Calculated properties

## NaNi2CoO6 (C2/m)
r2SCAN+rVV10 results
volume: 9.7 Å³/atom

## orthorhombic perovskite ytterbium orthochromite
r2SCAN+U results
volume: 10.7 Å³/atom

## cubic KPaSe3 (Pm-3m, no. 221)
r2SCAN+rVV10 results
volume: 32.5 Å³/atom

## orthorhombic uranyl dichloride (Pnma, no. 62)
r2SCAN+U results
volume: 21.6 Å³/atom
experiment: volume = 20.99 Å³/atom (diffraction)

## rhombohedral Ca2Ni3F12 (R3, no. 146)
r2SCAN+U results
volume: 12.8 Å³/atom

## hexagonal NbMo2N2 (P63/mmc, no. 194), nonmagnetic calculation
DFT-r2SCAN results
volume: 11.6 Å³/atom

## cubic NpRu2 (Fd-3m, no. 227)
DFT-PBE results
volume: 17.4 Å³/atom
experiment: volume = 17.20 Å³/atom (diffraction)

## monoclinic SrMn3O4 (P21/m, no. 11)
r2SCAN+U results
volume: 15.2 Å³/atom

## rhombohedral LiAgSnF6 (R3, no. 146)
DFT-r2SCAN results
volume: 13.6 Å³/atom

## triclinic LiNb3Br4 (P-1, no. 2)
DFT-r2SCAN results
volume: 23.6 Å³/atom

## SrPt (Fm-3m)
DFT-r2SCAN results
volume: 28.6 Å³/atom

## tetragonal LiMnAs (P4/nmm, no. 129)
DFT-HSE06 results
volume: 18.2 Å³/atom
experiment: volume = 18.72 Å³/atom (diffraction)